{"formula": "Zn2Cu4Y", "sg": "I4/mmm", "case": "+2.25% biaxial strain parallel to (001), zero out-of-plane strain", "xc": "r2SCAN+SOC", "mean density of states in a window of roughly ±0.2 eV centred on E_F [states/eV per atom]": 0.456, "strain energy E_s [meV/atom]": 11.68, "half-trace of the in-plane stress tensor (compression negative) [GPa]": 5.440}
{"formula": "beta-Sn", "sg": "I41/amd", "case": "+0.5% uniaxial strain along [001]", "measured": "unstrained Sn (I41/amd): volume 27.06 Å³/atom (298 K, diffraction)", "xc": "DFT-LDA", "volume per atom [Å³ per atom]": 26}